DFT results

ordered AgIn0.5Al0.5Te2 in No. 82 was studied in r2SCAN+rVV10, where its ΔH_f equals -0.36 eV per atom. Within r2SCAN+rVV10, La4GeAsTe2 in No. 10 is found to have a ΔH_f of -1.72 eV per atom. Nb15AgB16 in No. 35 was studied in r²SCAN, where its ΔH_f equals -0.72 eV per atom. Within r²SCAN, half-Heusler NbCoSb in No. 216 is found to have a ΔH_f of -0.20 eV per atom. Within r²SCAN, La8Hf15Ir16Hg in No. 115 (non-spin-polarized) is found to have a ΔH_f of -0.87 eV per atom. Within GGA-PBEsol, perovskite CaMoO3 is found to have a ΔH_f of -2.46 eV per atom. Experiment gives it a formation enthalpy of -1238 kJ/mol. half-Heusler lithium zinc nitride was studied in r²SCAN, where its ΔH_f equals -0.39 eV per atom. Experimentally, it has a formation enthalpy of -137 kJ/mol (powder, high-temperature oxide melt drop solution calorimetry). Tb10Si3Sb3 in No. 189 was studied in r2SCAN+rVV10, where its ΔH_f equals -0.95 eV per atom. Sr3B2N4 in No. 221 was studied in r2SCAN+rVV10, where its ΔH_f equals -1.32 eV per atom. Within r2SCAN+rVV10, TeSO4 in No. 9 is found to have a ΔH_f of -1.11 eV per atom. HfNbNi6 in Pmm2 was studied in r²SCAN, where its ΔH_f equals -0.35 eV per atom. Within GGA-PBEsol, ordered Hg0.8Cd0.2Te0.2Se0.8 in No. 119 is found to have a ΔH_f of -0.26 eV per atom. Sc4HfN4 in No. 87 was studied in r²SCAN, where its ΔH_f equals -1.90 eV per atom. Within r2SCAN+U, LiNiSbO4 in No. 74 is found to have a ΔH_f of -1.74 eV per atom. Within r²SCAN, CaMn2Bi2 in No. 164 is found to have a ΔH_f of -0.42 eV per atom. Ba4PtSn11O16 in Pm was studied in r²SCAN, where its ΔH_f equals -1.75 eV per atom.